At the GGA-PBEsol level, Cd2HfGeO6 (R3) (at 4 GPa) (remark: doubtful) shows a lattice parameter c of 13.46 Å.
At the GGA-PBEsol level, intermetallic MnAu2 (I4/mmm) (remark: doubtful) shows a lattice parameter c of 8.698 Å and a distance from Mn to its farthest first-shell neighbor of 2.953 Å. As measured, it has c = 8.759 Å (quoted experimental cell).